DFT results

With DFT-PBEsol, we obtain for In4Al3P4Bi3 (space group R3m) a formation energy of -0.07 eV per atom. With r2SCAN+D3(BJ)-ATM, we obtain for CsNaSeF6 (space group P312) an orientationally averaged electronic relative permittivity εr,∞ of 2.081, a long-wavelength index of refraction (isotropic average) of 1.443 and a signed birefringence (nε − nω) of -0.004. With DFT-PBEsol, we obtain for Hg2GeTe4 (space group I-42m) a V/N of 33.4 Å³ per atom. Calculations on Al4SnSiSe2 (space group I-4) with DFT-PBEsol yield a V/N of 24.9 Å³ per atom. With DFT-PBEsol, we obtain for Ge4AsP3 (space group I4mm) an elastic stiffness constant C33 of 147.0 GPa, an elastic stiffness constant C44 of 34.38 GPa, a maximum zone-centre vibrational frequency of the computational cell of 320.8 cm-1, an energy of mixing ΔE_mix (reference states: GeP and GeAs, both in space group I4mm) of 10.56 meV atom⁻¹, a Poisson's ratio νH in the Hill approximation of 0.219 and a polycrystalline longitudinal sound velocity of 5.538 km/s. With r2SCAN+D3(BJ)+SOC, we obtain for PdSn4 (space group Ccce) (fixed AuSn4 cell) an average DOS within approximately ±0.2 eV of the Fermi level of 0.355 states/eV per atom. With PET-MAD-S 1.6 (machine-learned potential), we obtain for Fr2LaInI6 (space group Fm-3m) a V/N of 54.2 Å³ per atom. Calculations on MgLu2GeO6 (space group R-3) with DFT-PBEsol yield an elastic Debye temperature θD of 444.4 K. Calculations on KLi2AsBr6 (space group R-3) with r2SCAN+SOC yield a CBM effective mass of 1.32 m_0. Calculations on MnZn2CoSe4 (space group P-42m) with PBEsol+SOC yield a computed electronic band gap of 0.00 eV. Calculations on 4H-GaSe (under uniaxial strain of +1% in the [1-100] direction) with DFT (LDA) yield a computed electronic band gap of 0.71 eV. In experiments on GaSe (P63mc), the band gap is 3.0 eV (film, 2 layers, 77 K, scanning tunnelling spectroscopy). Calculations on BaSrIr2Ge6 (space group Amm2) with DFT-PBEsol yield a formation energy of -0.58 eV per atom. Calculations on Hf3TaP (space group Pm-3m) with DFT-HSE06 yield a bulk modulus K of 138 GPa. Calculations on PrNiC2 (space group Amm2) with DFT-PBEsol yield an a of 3.728 Å, a b of 4.507 Å, a lattice constant c of 5.975 Å, a crystallographic density Dx of 7.398 g/cm³ and an average nearest-neighbor distance ⟨dNN⟩ of 1.841 Å. In experiments on it, a = 3.824, b = 4.543, c = 6.145 Å (orthorhombic CeNiC2-type, 300 K, Amm2 setting, powder XRD, on the paper's own axes). With DFT-r2SCAN, we obtain for NaCaP (space group P4/nmm) a computed smallest valence-to-conduction band gap at the same k-point of 2.051 eV. With SevenNet-0 (machine-learned potential), we obtain for Na2ThPbSeS3 (space group Pm) a polycrystalline shear modulus in the Voigt-Reuss-Hill approximation of 15.72 GPa, a Young's modulus (Voigt–Reuss–Hill average) of 40.87 GPa, a Poisson's ratio νH in the Hill approximation of 0.300, a polycrystalline longitudinal sound velocity of 3.252 km/s, a vt (polycrystal) of 1.737 km/s and an elastic Debye temperature θD of 194.2 K. With PBEsol+DMFT, we obtain for TiPtAl2 (space group P4/mmm) (fixed TiNiAl2 cell) a computed electronic band gap of 0.00 eV. Calculations on Na4GaBr5 (space group I4/m) with TASK yield a CBM effective mass of 0.43 m_0. With DFT (LDA), we obtain for InGa4P3Sb2 (space group R3m) (under biaxial strain of -1.5% in the (0001) plane) a computed electronic band gap of 0.00 eV. Calculations on chalcopyrite ZnSnAs2 (space group I-42d) (-1.6% uniaxial strain along [001]) with DFT-PBEsol (remark: doubtful: differences from other cells or methods may come from unequal k-meshes, smearings or other settings; without LO-TO splitting) yield a highest Γ-point phonon frequency of 239 cm-1. With r2SCAN+D3(BJ)-ATM, we obtain for CsGaSe2 (space group C2) a computed electronic band gap of 2.97 eV. With DFT-r2SCAN, we obtain for Mg2ZnO3 (space group Immm) (+2.4% shear strain between [010] and [100]) an average lattice thermal conductivity at 300 K of 17.96 W/(m K) and a Tr(κL)/3 at 300 K with zero isotopic mass variance of 18.45 W/(m K). Calculations on Mg4SnS3Se2 (space group Imm2) with PET-OMAD-S (machine-learned potential) (remark: without LO-TO splitting) yield a highest Γ-point phonon frequency of 310 cm-1. Calculations on Ba3OS2 (space group P-3m1) (under uniaxial strain of +0.8% in the [1-100] direction) with DFT-HSE06 yield a frequency of the lowest Γ-point optical mode (negative values denote imaginary frequencies) of 41.44 cm-1.